Calculated properties

Calculations on ZnGa2GeN4 [Pmn21] with r2SCAN+rVV10 yield a net magnetic moment μ of 0.00 Bohr magnetons per atom. Calculations on half-Heusler ZrIrSb with r2SCAN+rVV10 yield a ρ of 10.71 g/cm³ and an atomization energy per atom of 6.55 eV per atom. Calculations on SnBiSb2 [R-3m] with G0W0 from r2SCAN yield a G0W0 quasiparticle lifetime of electrons 2 eV above the Fermi level of 12.1 fs, an electron inelastic mean free path λ at 2 eV in the G0W0 approximation of 17.3 nm, an electron inelastic mean free path λ at 5 eV in the G0W0 approximation of 2.9 nm, a τ<sub>h</sub> at 2 eV (G₀W₀) of 8.3 fs and an inelastic mean free path (IMFP) of 2 eV holes from G₀W₀ of 9.3 nm. Calculations on Mg4 O30 Zr13 [P1] with DFT-r2SCAN yield a ρ of 5.40 g/cm³, an E<sub>compound</sub> − E<sub>competing</sub> phases of 51 meV/atom and an atomization energy per atom of 7.08 eV per atom. Calculations on Ca1 Cd1 Cs2 F6 [Fm-3m] with DFT-HSE06 yield a theoretical direct band gap of 7.89 eV. With r2SCAN+rVV10, we obtain for hexagonal La2O2S [P-3m1] a V/N of 19.7 Å³/atom. As measured, it has a volume of 19.70 Å³/atom (diffraction). Calculations on CuFeSe<sub>2</sub> (copper iron selenide) [P-4m2] with DFT-r2SCAN yield a bulk modulus B of 71 GPa. Calculations on the Pt1 Zn4 (001) surface [Cm] with DFT-r2SCAN yield a surface energy of 1.23 J/m^2. Calculations on O6 Re2 Si1 [P-31m] with DFT-r2SCAN yield a ρ of 9.96 g/cm³ and an atomization energy per atom of 6.11 eV per atom. Calculations on CuZn2Au3Si2Te8 [P-4] with DFT-HSE06 yield a ρ of 6.74 g/cm³ and an E<sub>compound</sub> − E<sub>competing</sub> phases of 24 meV/atom. With DFT-r2SCAN, we obtain for Au2 In1 Li4 Sn1 [I-42d] a smallest eigenvalue of the plasma frequency tensor of 6.02 eV, an ω<sub>p</sub>,mid/ω<sub>p</sub>,max (principal values) of 1, a planar-surface α<sub>s</sub> of 24 %, a visible light transmission (VLT) at 10 nm film thickness of 69 %, a Q<sub>LSP</sub> (−ε′/ε″) at 633 nm of 3.43 and a reflectivity at 633 nm of 86 %. With DFT-r2SCAN, we obtain for C2 Na2 Pd1 [P-3m1] a net magnetic moment μ of 0.00 Bohr magnetons per atom.